Calculated properties

r2SCAN gives AlGaAs₂ in No. 8 a calculated density of 4.487 g/cm³, a mean NN distance of 2.454 angstrom, an a-axis length of 20.83 angstrom, a lattice parameter b of 4.015 angstrom, a cell length c of 6.943 angstrom and a lattice angle β of the conventional cell of 109.4 degrees. PBE predicts that a (010) slab of strontianite (strontium carbonate) (10.3 Å film) has a calculated band gap E_g of 3.65 eV. r2SCAN gives Cd6Zn3HgSe2Te8 in C2 a CBM effective mass of 0.08 m0. HSE06@PBE predicts that a (100) slab of LaLuS₃ in No. 11 (6.9 Å film) has a calculated E_g^dir of 3.442 eV. rVV10 gives a (112̄0) slab of alumina in No. 160 (9.1 Å film) an ionisation energy of 6.85 eV. PBEsol gives Cd2Mg3Zn5Te10 in Pm a mean bond length at the Zn site for 4-fold coordination of 2.655 angstrom and a mean bond length at the Mg site for 4-fold coordination of 2.775 angstrom. PBE gives Co₂Ir₂C in No. 123 a volume per atom of 11.9 Å3/atom. PBE+D3(BJ) gives a sheet of ZrNCl in R-3m (1 layer) a calculated band gap E_g of 1.92 eV. As measured, bulk ZrNCl (R-3m) has a band gap of 2.5 eV. r2SCAN predicts that a nanosheet of Hf₃ZrSe₆S₂ has an ionisation energy of 6.06 eV. PBE predicts that the (100) surface of Nb2CN in Imm2 (7.5 Å film) has an electron work function of 3.98 eV. PBEsol predicts that Ti₂SiGe in No. 12 has a density of electronic states g(E) within roughly 0.2 eV on either side of the Fermi level of 0.520 states/eV per atom. rSCAN predicts that ferroelectric LiTaO3 in R3c (remark: doubtful: it includes the strain energy of another functional's geometry) has an E_f of -2.99 eV atom⁻¹. In the lab, LiTaO3 (R3c) shows a formation enthalpy of -1419.2 kJ/mol (hexagonal, 298 K). HSE06@PBE predicts that a nanosheet of Bi₂InSbTe₃Se₃ in No. 8 (2 layers) has a calculated band gap E_g of 0.74 eV. PBEsol gives Fe4Co in I4/mmm a magnetization M of 2.33 μB/atom. PBEsol gives Tl3Cl2I in P-6m2 a CBM effective mass of 0.26 m0. r2SCAN gives MgZnIn4O8 in F-43m a calculated density of 6.303 g/cm³, a mean NN distance of 2.071 angstrom, an a-axis length of 8.935 angstrom, a mean bond length at the Mg site for 4-fold coordination of 2.029 angstrom and a mean bond length at the Zn site for 4-fold coordination of 2.027 angstrom. SevenNet-0 (machine-learned potential) gives Ba₂SrTi₃O₉ in No. 164 (remark: doubtful: the cell and its end members may not have kept one structure) an enthalpy of mixing ΔH_mix from the Pm3̄m end members BaTiO₃ and SrTiO₃ of 4.863 meV/atom. PBEsol predicts that Ti₂GeO₆ in No. 21 has a volume per atom of 18.8 Å3/atom. PBE predicts that substitutional O on the N site (ON) (next to 3 Hf and 3 Nb) in Hf₂Zr₂NbN₅ in No. 160 (1 in 20) has an a-axis length of 3.214 angstrom, a cell length c of 39.38 angstrom, a doped-site bond distance d_avg, averaged over the 6 nearest neighbours of 2.373 angstrom and a lattice volume change on a per-atom basis of 0.290 %. SCAN predicts that substitutional Ta on the Hf site (TaHf) (site 1 of 2) in Ca₃Hf₃Sn₂C₂ in No. 115 (16.7% Ta) has a density of electronic states g(E) within roughly 0.4 eV on either side of the Fermi level of 0.426 states/eV per atom. PBEsol predicts that a (100) slab of CeZnSbO in No. 129 (6.1 Å film) (remark: doubtful) has a density of electronic states g(E) within roughly 0.2 eV on either side of the Fermi level of 1.598 states/eV per atom. PBEsol predicts that the (11-20) surface of TaWN2 in P3m1 (4.5 Å film) has an electron work function of 3.55 eV. HSEsol gives a (001)-oriented slab of silica (about 9 Å thick) a conduction band minimum below the vacuum level of 4.21 eV. r²SCAN+rVV10 predicts that Si3Ge3N8 in C2 has a CBM effective mass of 0.37 m0. r2SCAN predicts that CrReO₄ in No. 215 has a magnetization M of 0.83 μB/atom. LDA gives the (110) surface of SnGe in F-43m (4.4 Å film, hydrogen-capped) an ionisation energy of 5.00 eV. PBE+D3(BJ) predicts that a neutral Se-on-S antisite (SeS) (next to 3 Sn) in HfSnS₂Se₂ in No. 156 (24-atom cell) has a mean outward relaxation of the nearest neighbours around the defect of 0.021 angstrom and a largest atomic shift in the host crystal of 0.029 angstrom. HSE06@PBE gives a (112̄0) slab of SrMg₂Bi₂ in No. 164 (4.8 Å film) an ionisation energy of 4.73 eV. PBE gives CaMgRh₄O₈ in No. 216 a CBM effective mass of 1.15 m0. HSE06 gives a (110) slab of B1 lithium chloride (3.6 Å film) an ionisation energy of 7.91 eV. r2SCAN gives elpasolite K₂NaAlH₆ an E_f of -0.34 eV atom⁻¹. WC predicts that a neutral Ga-site vacancy (VGa) in InGaPAs in No. 160 (28-atom cell) (remark: doubtful) has a total spin moment per cell of 0.000 Bohr magnetons and a largest atomic spin magnetic moment of 0.000 Bohr magnetons.